{"compound": "rubidium manganese arsenide (RbMn4As3)", "space_group": "#160", "method": "r2SCAN+rVV10", "atomic volume [A^3/atom]": 23}
{"compound": "Ir4Mg4SiC", "space_group": "#5", "system": "spin polarization neglected", "method": "DFT-r2SCAN", "atomic volume [A^3/atom]": 16}
{"compound": "B2 GaNi", "lab value": "volume = 12.09 Å³/atom (diffraction)", "method": "r2SCAN+rVV10", "atomic volume [A^3/atom]": 12}
{"compound": "copper tungsten oxide (Cu2WO4)", "space_group": "#15", "lab value": "Cu2WO4 (P1): volume = 12.58 Å³/atom (diffraction)", "method": "r2SCAN+rVV10", "atomic volume [A^3/atom]": 12}